DFT results

ordered Cd₀.₅Hg₀.₅Te [P4/mmm, #123] | DFT-LDA | mean atomic volume: 26.4 Å3/atom
Ti2ZnN2 [P4mm], at 10 GPa | DFT (PBEsol) | mean atomic volume: 13.3 Å3/atom
clinoenstatite (MgO₃Si), +3.6% uniaxial strain along [100] | PET-OMat-S (machine-learned potential) | mean atomic volume: 10.9 Å3/atom [observed: unstrained MgO3Si (P21/c): volume 10.39 Å³/atom (diffraction)]
ordered Ge₀.₅Sn₀.₅O₂ [F-43m, #216] | rigid-ion Morse (force field) | mean atomic volume: 24.7 Å3/atom
cubic perovskite CdCsF₃ [Pm-3m, #221], +1% uniaxial strain along [110] | PET-MAD-S 1.6+D3(BJ) (machine-learned potential) | mean atomic volume: 17.8 Å3/atom
Ti3AlN [Pm-3m], at 3 GPa | PBEsol+U | mean atomic volume: 13.8 Å3/atom
CdO₄Sn₂Zn [P4/mmm, #123] | MACE-MPA-0 (machine-learned potential) | mean atomic volume: 14.7 Å3/atom
AlAs₅Ga₇P₃ [Cm, #8], -1.6% biaxial strain in the (001) plane | DFT (PBEsol) | mean atomic volume: 21.3 Å3/atom
BGaN₂ [Pmm2, #25] | rev-vdW-DF2 | mean atomic volume: 11.4 Å3/atom
AgCuAl2 [P-6m2], +3% biaxial strain in the (10-10) plane | SevenNet-0 (machine-learned potential) | mean atomic volume: 15.8 Å3/atom
rock-salt AgCl [Fm-3m] | DFT (PBE) | mean atomic volume: 22.4 Å3/atom [observed: volume 21.33 Å³/atom (diffraction)]
FeLa₂O₆Sc [P-6m2, #187] | SevenNet-0 (machine-learned potential) (remark: not the ground state) | mean atomic volume: 15.0 Å3/atom
MoN₂Ti [P-6, #174], +1.5% biaxial strain in the (0001) plane | PET-OMat-S (machine-learned potential) | mean atomic volume: 10.8 Å3/atom
zinc-blende GaP [F-43m] | rSCAN | mean atomic volume: 20.5 Å3/atom [observed: volume 20.24 Å³/atom (diffraction)]
ordered Mg₀.₄Zn₀.₆O [Imm2, #44], +0.5% biaxial strain in the (001) plane | DFT (PBEsol) | mean atomic volume: 11.9 Å3/atom
Nb [Im-3m, #229] | DFT-LDA | mean atomic volume: 17.2 Å3/atom [observed: volume 18.07 Å³/atom (diffraction)]
Hf₅N₆W [P4/mmm, #123] | MACE-MPA-0 (machine-learned potential) | mean atomic volume: 11.4 Å3/atom
AgCu₂Ga [P4/mmm, #123] | r2SCAN meta-GGA | mean atomic volume: 13.7 Å3/atom
Cu₂NiSn [F-43m, #216], at 10 GPa | DFT (PBE) | mean atomic volume: 13.1 Å3/atom [observed: Cu2NiSn (Fm-3m) at ambient pressure: volume 13.26 Å³/atom (diffraction)]
Cu₃HfNaSe₄ [P-43m, #215] | MACE-MPA-0 (machine-learned potential) | mean atomic volume: 24.2 Å3/atom
LuNbO4 [P2/c], +1.5% biaxial strain in the (001) plane | r2SCAN meta-GGA | mean atomic volume: 12.1 Å3/atom
SSe₂TeV₂ [P3m1, #156] | PBE+D3(BJ) | mean atomic volume: 19.7 Å3/atom
3R-CuInO₂, +1.6% biaxial strain in the (10-10) plane | DFT (PBE) | mean atomic volume: 14.5 Å3/atom [observed: unstrained CuInO2 (R-3m): volume 13.60 Å³/atom (diffraction)]
Li2CdGeS4 [Pmn21] | MACE-MPA-0+D3(BJ) (machine-learned potential) | mean atomic volume: 20.8 Å3/atom [observed: volume 21.10 Å³/atom (296 K, diffraction)]